[DFT-HSE06] spinel HgAl2S4: theoretical energy band gap = 2.37 eV
[r2SCAN+rVV10] bismuth oxytelluride (Bi2O2Te) (I4/mmm, #139), (1 1 6)-oriented surface: γ_surf = 0.61 J m⁻²
[DD-RSH-CAM] Li3BN2 (P21/c): theoretical energy band gap = 5.92 eV
[r2SCAN+rVV10] Cs3TeF (Pm-3m, #221): crystal density = 4.70 g cm⁻³, energy above the convex hull of competing phases = -50 meV per atom, cohesive energy per atom = 3.12 eV/atom
[DFT-r2SCAN] Ti2MnRu3Si2 (P-4m2), (111) surface: workfunction = 3.98 eV
[DFT-r2SCAN] Fe10CoZn (P4/mmm, #123): crystal density = 8.01 g cm⁻³, energy above the convex hull of competing phases = 16 meV per atom, cohesive energy per atom = 4.44 eV/atom, total density of states (TDOS) at E_F = 0.56 per eV per atom
[r2SCAN+rVV10] barium monogermanide (BaGe) (I4_1/amd, #141): formation enthalpy = -0.69 eV/atom
[DFT-r2SCAN] (1 0 2) Al5Si18C20PN4 surface (Pm, #6) (remark: may be polar): γ_surf = 3.30 J m⁻²
[DD-RSH-CAM with spin-orbit coupling] V2W3O14 (Cm, #8): theoretical DD-RSH-CAM minimum direct gap minus fundamental gap = 0.01 eV
[r2SCAN+rVV10] Tl3LuIn2Se6 (C2/m, #12): shear modulus G = 23 GPa, tensile modulus = 59 GPa
[DFT-HSE06] La2IrO6 (P2_12_12_1, #19): theoretical energy band gap = 2.17 eV
[DFT-r2SCAN] (1 2 0) Y2TeO6 surface (P2_12_12_1, #19): γ_surf = 1.22 J m⁻²
[DFT-r2SCAN] Zr5Ge4 (P2_1/c, #14), dilute solid solution of copper: solution energy of Cu relative to its pure element = 0.64 eV, enthalpy of dissolution per Cu atom at saturation = 0.71 eV, misfit volume of Cu = -1.4 Å³, heat of solution at saturation minus that from the element = 0.07 eV
[DFT-r2SCAN] ditantalum pentoxide (Ta2O5) (C2/m, #12): average volume per atom = 13.8 Å³/atom; vs experiment: Ta2O5 (Pmmm): volume = 12.73 Å³/atom (diffraction)
[derived from HSE06, and from the study of self-trapping (r2SCAN, with the carrier's self-interaction removed), with any spin-orbit correction] zinc hydroxide fluoride (Zn(OH)F) (Pnma, #62): theoretical energy gap, corrected for any spin-orbit coupling, minus the depth of the self-trapped hole (STH) state measured from the VBM = 3.11 eV
[r2SCAN+rVV10] Os4PoTe7 (R3): formation enthalpy = -0.09 eV/atom